{"compound": "magnesium mercury selenide MgHgSe2", "space_group": "P-4m2, No. 115", "method": "GGA-PBE", "elastic stiffness constant C33 [GPa]": 51.68, "elastic stiffness constant C44 [GPa]": 21.25, "Poisson's ratio νH in the Hill approximation": 0.347, "polycrystalline longitudinal elastic wave velocity vl [km s⁻¹]": 3.385, "polycrystalline transverse sound velocity [km s⁻¹]": 1.637, "Debye temperature from elastic constants [K]": 178.7}
{"compound": "lanthanum aluminum nitride LaAl2N3", "space_group": "P-3m1, No. 164", "method": "GGA-PBEsol", "elastic stiffness constant C33 [GPa]": 459.9, "elastic stiffness constant C44 [GPa]": 64.71}
{"compound": "rhombohedral germanium telluride", "method": "GGA-PBEsol", "elastic stiffness constant C33 [GPa]": 58.50, "elastic stiffness constant C44 [GPa]": 43.03}
{"compound": "ZnCdGaSc3O8", "space_group": "R3m, No. 160", "method": "GGA-PBEsol", "elastic stiffness constant C33 [GPa]": 251.2, "elastic stiffness constant C44 [GPa]": 51.06, "Poisson's ratio νH in the Hill approximation": 0.330, "polycrystalline longitudinal elastic wave velocity vl [km s⁻¹]": 6.891, "polycrystalline transverse sound velocity [km s⁻¹]": 3.473, "Debye temperature from elastic constants [K]": 507.1}
{"compound": "zirconium nitride", "space_group": "P63/mmc, No. 194", "method": "r²SCAN", "elastic stiffness constant C33 [GPa]": 546.2, "elastic stiffness constant C44 [GPa]": 111.2, "Poisson's ratio νH in the Hill approximation": 0.255, "polycrystalline longitudinal elastic wave velocity vl [km s⁻¹]": 7.984, "polycrystalline transverse sound velocity [km s⁻¹]": 4.579, "Debye temperature from elastic constants [K]": 660.1, "experiment": "ZrN (B1, Fm-3m): Debye temperature 515 K (calorimetric, computed per mole of metal atoms only, low-temperature specific heat); ZrN (Fm-3m): Poisson's ratio 0.25"}
{"compound": "GePbC2", "space_group": "P-6m2, No. 187", "method": "DFT-LDA", "elastic stiffness constant C33 [GPa]": 29.07, "elastic stiffness constant C44 [GPa]": 14.58, "Poisson's ratio νH in the Hill approximation": 0.279}
{"compound": "zirconium tin telluride ZrSnTe", "space_group": "P4/nmm, No. 129", "system": "at the lattice parameters of ZrGeTe", "method": "DFT-LDA", "elastic stiffness constant C33 [GPa]": 253.6, "elastic stiffness constant C44 [GPa]": 91.40, "Poisson's ratio νH in the Hill approximation": 0.261, "polycrystalline longitudinal elastic wave velocity vl [km s⁻¹]": 5.503, "polycrystalline transverse sound velocity [km s⁻¹]": 3.131, "Debye temperature from elastic constants [K]": 376.9}
{"compound": "B2PAs", "space_group": "P-4m2", "method": "GFN1-xTB (tight binding)", "elastic stiffness constant C33 [GPa]": 289.4, "elastic stiffness constant C44 [GPa]": 155.3, "Poisson's ratio νH in the Hill approximation": 0.174, "empirically predicted hardness HV [GPa]": 19.82, "polycrystalline longitudinal elastic wave velocity vl [km s⁻¹]": 8.872, "polycrystalline transverse sound velocity [km s⁻¹]": 5.575}
{"compound": "In2SeS", "space_group": "P-6m2, No. 187", "method": "PBE+D3(BJ)", "elastic stiffness constant C33 [GPa]": 35.99, "elastic stiffness constant C44 [GPa]": 10.36}
{"compound": "thallium bismuth telluride", "space_group": "R-3m, No. 166", "method": "GGA-PBE", "elastic stiffness constant C33 [GPa]": 36.91, "elastic stiffness constant C44 [GPa]": 23.21, "Poisson's ratio νH in the Hill approximation": 0.248, "polycrystalline longitudinal elastic wave velocity vl [km s⁻¹]": 2.591, "polycrystalline transverse sound velocity [km s⁻¹]": 1.499, "Debye temperature from elastic constants [K]": 149.6}
{"compound": "mercury telluride", "space_group": "P3221, No. 154", "method": "GGA-PBEsol", "elastic stiffness constant C33 [GPa]": 56.33, "elastic stiffness constant C44 [GPa]": 18.33, "Poisson's ratio νH in the Hill approximation": 0.296, "polycrystalline longitudinal elastic wave velocity vl [km s⁻¹]": 2.380, "polycrystalline transverse sound velocity [km s⁻¹]": 1.282, "Debye temperature from elastic constants [K]": 137.2, "experiment": "HgTe (F-43m): Poisson's ratio 0.344 (isotropic average of measured elastic constants), longitudinal speed of sound 2.76 km/s (298 K); HgTe (sphalerite, F-43m): Debye temperature 141 K"}
{"compound": "magnesium silicon nitride", "space_group": "P3m1, No. 156", "method": "GGA-PBE", "elastic stiffness constant C33 [GPa]": 313.4, "elastic stiffness constant C44 [GPa]": 59.84}
{"compound": "cesium gold selenide CsAu3Se2", "space_group": "P-3m1, No. 164", "system": "at the lattice parameters of RbAu3Se2", "method": "GGA-PBE", "elastic stiffness constant C33 [GPa]": 10.92, "elastic stiffness constant C44 [GPa]": 8.41, "Poisson's ratio νH in the Hill approximation": 0.321, "polycrystalline longitudinal elastic wave velocity vl [km s⁻¹]": 1.539, "polycrystalline transverse sound velocity [km s⁻¹]": 0.790, "Debye temperature from elastic constants [K]": 82.84}
{"compound": "cerium zirconium oxide Ce3ZrO8", "space_group": "P4/mmm, No. 123", "method": "PBE+U", "elastic stiffness constant C33 [GPa]": 380.1, "elastic stiffness constant C44 [GPa]": 43.11, "Poisson's ratio νH in the Hill approximation": 0.331, "polycrystalline longitudinal elastic wave velocity vl [km s⁻¹]": 6.591, "polycrystalline transverse sound velocity [km s⁻¹]": 3.311, "Debye temperature from elastic constants [K]": 468.2}
{"compound": "Mg2PCl", "space_group": "R3m", "method": "PBE+D3(BJ)", "elastic stiffness constant C33 [GPa]": 33.51, "elastic stiffness constant C44 [GPa]": 11.32, "Poisson's ratio νH in the Hill approximation": 0.348}
{"compound": "Al5GaP6", "space_group": "P31m", "method": "GGA-PBE", "elastic stiffness constant C33 [GPa]": 169.5, "elastic stiffness constant C44 [GPa]": 38.10, "Poisson's ratio νH in the Hill approximation": 0.262, "empirically predicted hardness HV [GPa]": 6.973, "polycrystalline longitudinal elastic wave velocity vl [km s⁻¹]": 7.441, "polycrystalline transverse sound velocity [km s⁻¹]": 4.225}
{"compound": "barium zirconium tin oxide Ba2ZrSnO6", "space_group": "P4/mmm, No. 123", "method": "GGA-PBE", "elastic stiffness constant C33 [GPa]": 272.4, "elastic stiffness constant C44 [GPa]": 87.66}
{"compound": "In3NPAs", "space_group": "P3m1, No. 156", "method": "r²SCAN", "elastic stiffness constant C33 [GPa]": 148.7, "elastic stiffness constant C44 [GPa]": 27.06, "Poisson's ratio νH in the Hill approximation": 0.325, "empirically predicted hardness HV [GPa]": 4.411, "polycrystalline longitudinal elastic wave velocity vl [km s⁻¹]": 4.491, "polycrystalline transverse sound velocity [km s⁻¹]": 2.286}
{"compound": "Hf2SSe3", "space_group": "P3m1", "method": "r²SCAN+rVV10", "elastic stiffness constant C33 [GPa]": 36.56, "elastic stiffness constant C44 [GPa]": 10.69, "Poisson's ratio νH in the Hill approximation": 0.217}
{"compound": "titanium diselenide", "space_group": "P-3m1, No. 164", "system": "at the lattice parameters of SnSe2", "method": "DFT-LDA", "elastic stiffness constant C33 [GPa]": 16.16, "elastic stiffness constant C44 [GPa]": 8.77, "Poisson's ratio νH in the Hill approximation": 0.071, "experiment": "unstrained TiSe2 (P-3m1): C44 14.3 GPa; unstrained TiSe2 (trigonal, P-3m1): C33 39 GPa (single crystal, inelastic neutron scattering)"}
{"compound": "In3PAs2", "space_group": "P3m1, No. 156", "method": "r²SCAN+rVV10", "elastic stiffness constant C33 [GPa]": 118.5, "elastic stiffness constant C44 [GPa]": 26.50, "Poisson's ratio νH in the Hill approximation": 0.294, "empirically predicted hardness HV [GPa]": 4.581, "polycrystalline longitudinal elastic wave velocity vl [km s⁻¹]": 4.415, "polycrystalline transverse sound velocity [km s⁻¹]": 2.383}
{"compound": "tungsten molybdenum selenide WMoSe4", "space_group": "P-6m2, No. 187", "method": "DFT-LDA", "elastic stiffness constant C33 [GPa]": 54.87, "elastic stiffness constant C44 [GPa]": 21.45, "Poisson's ratio νH in the Hill approximation": 0.195}
{"compound": "MgZn2S3", "space_group": "P3m1", "method": "r²SCAN", "elastic stiffness constant C33 [GPa]": 131.8, "elastic stiffness constant C44 [GPa]": 23.64, "Poisson's ratio νH in the Hill approximation": 0.320, "polycrystalline longitudinal elastic wave velocity vl [km s⁻¹]": 5.707, "polycrystalline transverse sound velocity [km s⁻¹]": 2.934, "Debye temperature from elastic constants [K]": 357.5}
{"compound": "wurtzite silicon carbide", "system": "wurtzite starting geometry", "method": "GGA-PBEsol", "elastic stiffness constant C33 [GPa]": 545.2, "elastic stiffness constant C44 [GPa]": 150.0, "total-energy difference E − E_P63mc [meV atom⁻¹]": 2.92, "Poisson's ratio νH in the Hill approximation": 0.174, "empirically predicted hardness HV [GPa]": 27.89, "polycrystalline longitudinal elastic wave velocity vl [km s⁻¹]": 12.07, "experiment": "SiC (phase not stated): Poisson's ratio 0.17 (single crystal), longitudinal speed of sound 11.6 km/s; SiC (α, P63mc): Vickers hardness 2500 kgf/mm², or 24.52 GPa (pressureless-sintered dense commercial ceramic)"}